Computed values

According to GGA-PBE, half-Heusler MnPtSn (F$\bar{4}$3m) has a net moment of 1.25 μB per atom. When it is measured, the net moment is 1.14 μB/atom.
At the r²SCAN+D3(BJ) level, rock salt gadolinium nitride shows a net moment of 3.50 μB per atom. As measured, GdN (Fm-3m) has a saturation moment per atom of 3.3 μB (0 K).